trigonal K3NaSe2O8: theory against experiment

Lattice constant a
- experiment: 5.906 Å (diffraction)
- calculated, r²SCAN: 5.84 Å

Volume
- experiment: 16.29 Å³/atom (diffraction)
- calculated, r²SCAN+rVV10: 15.34 Å³/atom
- calculated, r²SCAN: 15.78 Å³/atom
- calculated, HSE: 16.33 Å³/atom
- calculated, LAK: 15.49 Å³/atom
- calculated, MACE-MPA-0 (machine-learned potential): 16.92 Å³/atom
- calculated, SevenNet-0+D3(BJ) (machine-learned potential): 16.16 Å³/atom
- calculated, GGA-PBEsol: 15.9 Å³/atom

Lattice constant c
- experiment: 7.552 Å (diffraction)
- calculated, r²SCAN: 7.478 Å